With r2SCAN meta-GGA, we obtain for orthorhombic ordered Hf<sub>0.75</sub>Ti<sub>0.25</sub>O<sub>2</sub> (Amm2) (remark: doubtful: it includes the strain energy of another functional's geometry) a ΔE<sub>f</sub> of -3.68 eV/atom.
When unstrained ZnS (F-43m) is measured, the volume is 19.84 Å³/atom (diffraction). Calculations on zinc-blende ZnS (F-43m) (ε<sub>biax</sub> = +1.5% in the (001) plane) with DFT (PBE) yield an atomic volume of 20.5 A^3/atom.
Calculations on cubic LiAg<sub>7</sub> (Fm-3m) (under uniaxial strain of +1.6% in the [110] direction) with PET-OMAD-S (machine-learned potential) yield an atomic volume of 16.4 A^3/atom.
With DFT (PBE), we obtain for monoclinic HfSi<sub>3</sub>O<sub>8</sub> (P2) (ε<sub>biax</sub> = -0.75% in the (001) plane) an atomic volume of 8.8 A^3/atom.
With DFT (PBEsol), we obtain for hexagonal ordered LuIn<sub>0.5</sub>Ga<sub>0.5</sub>Se<sub>3</sub> (P-6m2) a ΔE<sub>f</sub> of -0.98 eV/atom.
Calculations on ZrTi3O8 (C222) (+2.4% biaxial strain in the (010) plane, other dimensions held) with DFT (PBE) (remark: doubtful) yield a hole effective mass m<sub>h</sub>* harmonically averaged over directions of 2.633 m₀ and an energy difference ΔE with respect to the unstrained lattice of 18.61 meV atom⁻¹.
In the lab, ZnO (phase not stated) shows a band gap of 3.2 eV (probably optical gap). With HSE06 hybrid DFT, we obtain for rock-salt zinc(II) oxide (Fm-3m) a computed E<sub>g</sub> of 2.41 eV.
In the lab, unstrained NiSc (Pm-3m) shows a volume of 15.94 Å³/atom (diffraction). Calculations on cubic NiSc (Pm-3m) (ε<sub>biax</sub> = +1.5% in the (001) plane) with r2SCAN meta-GGA yield an atomic volume of 15.9 A^3/atom.
With SCAN, we obtain for cubic Ni<sub>3</sub>Pd (Fm-3m) (remark: doubtful: it includes the strain energy of another functional's geometry) a ΔE<sub>f</sub> of 0.15 eV/atom.
Calculations on tetragonal In<sub>4</sub>NPAs<sub>2</sub> (I-4) with r2SCAN meta-GGA yield an atomic volume of 24.0 A^3/atom.
With MS2, we obtain for TaV2MoSe6 (R3) (remark: doubtful) a D(E) averaged from about 0.2 eV below to about 0.2 eV above E<sub>F</sub> of 0.346 states/eV per atom, a spin polarisation near the Fermi level of 79.85 % and a largest single-site spin moment (m<sub>max</sub>) of 2.030 μ_B.
As measured, MnO2 (P42/mnm) has an ordered moment of 2.34 μB (rutile, for Mn, neutron scattering). With PW91, we obtain for beta-manganese dioxide (remark: not the ground state) a largest single-site spin moment (m<sub>max</sub>) of 2.691 μ_B.
With r2SCAN meta-GGA, we obtain for ScInN2 (P4/mmm) a ρ of 6.431 g/cm3 and a mean nearest-neighbour distance of 2.290 Å.
With PET-OMat-S (machine-learned potential), we obtain for rock-salt zirconium mononitride (Fm-3m) (remark: without LO-TO splitting) an ω<sub>max</sub>(Γ) of 462 cm⁻¹.
With PET-MAD-S 1.6 (machine-learned potential), we obtain for rhombohedral ordered RuGe<sub>0.25</sub>Sn<sub>0.75</sub> (R3) an elastic tensor component C<sub>44</sub> of 55.30 GPa, a Voigt-Reuss-Hill Poisson ratio ν<sub>VRH</sub> of 0.306, a polycrystalline longitudinal sound velocity of 4.625 km s⁻¹, a v<sub>t</sub> (polycrystal) of 2.446 km s⁻¹ and a Debye temperature from elastic constants of 319.2 K.
Calculations on tetragonal CaFeCO<sub>2</sub> (P4/mmm) with DFT (PBE) yield a ρ of 4.087 g/cm3, a mean nearest-neighbour distance of 2.053 Å, an a-axis length of 3.967 Å, a lattice constant c of 3.613 Å and a mean distance between the calcium site and the 12 closest atoms of 2.724 Å.
With EAM (force field), we obtain for cubic TiWCo<sub>4</sub> (F-43m) (under uniaxial strain of -2% in the [110] direction) an energy difference ΔE with respect to the unstrained lattice of 3.571 meV atom⁻¹ and a uniaxial tensile stress (negative in compression) of -4.487 GPa.
Calculations on monoclinic IrCoSi<sub>2</sub> (P2<sub>1</sub>) (under uniaxial strain of +1% in the [100] direction) with DFT (PBEsol) yield a largest Co–ligand distance in the first coordination shell of 2.887 Å and a mean transverse strain ε<sub>trans</sub> of -0.367 %.
Calculations on tetragonal Hf<sub>3</sub>TiCN<sub>3</sub> (P4mm) (ε<sub>biax</sub> = +2% in the (110) plane) with WC yield a computed E<sub>g</sub> of 0.00 eV.
Calculations on trigonal HfTiVN<sub>3</sub> (P3m1) with DFT-LDA yield a D(E) averaged from about 0.2 eV below to about 0.2 eV above E<sub>F</sub> of 0.491 states/eV per atom.
With DFT (PBE), we obtain for hexagonal TiCrBi (P-62m) (remark: doubtful) a D(E) averaged from about 0.2 eV below to about 0.2 eV above E<sub>F</sub> of 0.772 states/eV per atom, a spin polarisation near the Fermi level of 35.21 % and a largest single-site spin moment (m<sub>max</sub>) of 2.839 μ_B.
Calculations on trigonal LaYO<sub>3</sub> (lanthanum yttrium oxide) (P3m1) (ε<sub>biax</sub> = -3.6% in the (0001) plane) with DFT (PBEsol) yield an energy difference ΔE with respect to the unstrained lattice of 34.28 meV atom⁻¹ and an average of the two in-plane principal stresses (tension taken as positive) of -10.68 GPa.
With DFT (PBEsol), we obtain for orthorhombic SrInGe (Pnma) (in the unit cell of SrInSn) a D(E) averaged from about 0.4 eV below to about 0.4 eV above E<sub>F</sub> of 0.383 states/eV per atom.
In the lab, unstrained TiRu (B2, Pm-3m) shows a band gap of 0 eV (a metal, no gap). With DFT (PBE), we obtain for CsCl-type TiRu (ε<sub>biax</sub> = +1.6% in the (110) plane) a computed E<sub>g</sub> of 0.00 eV.
In experiments on NbO2 (I41/a), the volume is 11.71 Å³/atom (diffraction). Calculations on tetragonal NbO<sub>2</sub> (niobium dioxide) (I4<sub>1</sub>/amd) with SevenNet-l3i5 (machine-learned potential) yield an atomic volume of 12.5 A^3/atom.
With DFT-LDA, we obtain for trigonal NbRe<sub>3</sub>S<sub>6</sub>Se<sub>2</sub> (P3m1) a D(E) averaged from about 0.4 eV below to about 0.4 eV above E<sub>F</sub> of 0.724 states/eV per atom.
With r2SCAN meta-GGA, we obtain for trigonal Ru<sub>2</sub>RhPt (P3m1) a D(E) averaged from about 0.2 eV below to about 0.2 eV above E<sub>F</sub> of 1.170 states/eV per atom.
As measured, PbO (P4/nmm) has a smallest direct gap of 2.84 eV (300 K, optical absorption). Calculations on α-PbO (P4/nmm) with HSE06 hybrid DFT yield a computed minimum direct band gap of 3.227 eV.
With DFT (PBEsol), we obtain for orthorhombic RbKS<sub>3</sub> (Cmc2<sub>1</sub>) (under uniaxial strain of +3% in the [001] direction) an a-axis length of 7.328 Å, a lattice constant b of 9.915 Å, a lattice constant c of 7.701 Å, a ρ of 2.621 g/cm3, a mean nearest-neighbour distance of 2.532 Å and a minimum first-shell distance around K of 3.088 Å.
Calculations on trigonal ordered K<sub>0.5</sub>Li<sub>0.5</sub>CuTe (P-3m1) with PET-OMAD-S (machine-learned potential) yield an elastic tensor component C<sub>11</sub> of 82.62 GPa, an elastic tensor component C<sub>12</sub> of 30.52 GPa, an elastic tensor component C<sub>13</sub> of 14.20 GPa, an elastic tensor component C<sub>33</sub> of 48.09 GPa and an elastic tensor component C<sub>44</sub> of 6.99 GPa.
With rev-vdW-DF2, we obtain for orthorhombic AlBN<sub>2</sub> (Amm2) (under an applied pressure of 2 GPa) an a-axis length of 2.790 Å, a lattice constant b of 5.862 Å, a lattice constant c of 4.987 Å, a ρ of 2.680 g/cm3, a mean nearest-neighbour distance of 1.535 Å and a minimum first-shell distance around N of 1.416 Å.
Experimentally, unstrained LaRu3Si2 (phase not stated) has a band gap of 0 eV (a metal, no gap). Calculations on hexagonal LaRu<sub>3</sub>Si<sub>2</sub> (P6/mmm) (ε<sub>biax</sub> = +2.4% in the (0001) plane) with DFT (PBE) yield a computed E<sub>g</sub> of 0.00 eV.